Calculated properties

| formula | space group | system | method | remark | result | experiment |
|---|---|---|---|---|---|---|
| tetragonal TaPO5 | #129 | - | DFT-r2SCAN | - | static k value 11.5 | - |
| orthorhombic Ba6NaCd2In3 | #71 | - | BEEF-vdW | doubtful: it includes the strain energy of another functional's geometry | E_mix (ref. Ba2CdIn and Ba2NaIn, both Fm-3m) -6.228 meV per atom | - |
| rhombohedral HgZn4STe4 | #160 | +0.5% uniaxial strain along [1-100] | DFT-r2SCAN | - | minimum optical phonon frequency ω_min at the Γ point (imaginary modes negative) 19.06 cm-1 | - |
| monoclinic Ga2AlNAs2 | #8 | - | DFT-HSE06 | - | V/N 18.2 Å3/atom | - |
| orthorhombic Li3Zr3Pd2PtGa3 | #44 | - | GW (G₀W₀@PBEsol) | - | theoretical band gap 1.24 eV | - |
| rhombohedral ordered GaP0.6Sb0.4 | #160 | - | DFT-PBEsol | - | V/N 23.3 Å3/atom | - |
| hexagonal La2S2HF | #187 | - | DFT-PBEsol | - | average ε∞ 6.755; orientationally averaged refractive index in the long-wavelength limit 2.599; ne − no -0.022 | - |
| rhombohedral Bi2Te3 | #166 | at 1.5 GPa | r2SCAN+rVV10 | - | theoretical band gap 0.53 eV | Bi2Te3 (rhombohedral tetradymite, R-3m) at ambient pressure: band gap 0.15 eV (spectroscopy) |